Compound, Symmetry, System, Theory, Result, experiment
SrZn₆, P4/mmm, -, r2SCAN, DOS near EF (about ±0.2 eV) 0.479 states/eV per atom, -
La₂Sn₂O₇, Fd3̄m, "[001] axis strained by -3%, remaining dimensions unchanged", PBE0, calculated bandgap energy 5.31 eV, "unstrained La2Sn2O7 (pyrochlore, Fd-3m): band gap = 4.3 eV"
CaRuC, P4/nmm, at 6 GPa, PBEsol+DMFT, calculated bandgap energy 0.00 eV, -
PbO, P63mc, -, rev-vdW-DF2, calculated minimum direct band gap 2.042 eV, "PbO (P4/nmm): smallest direct gap = 2.84 eV (300 K, optical absorption)"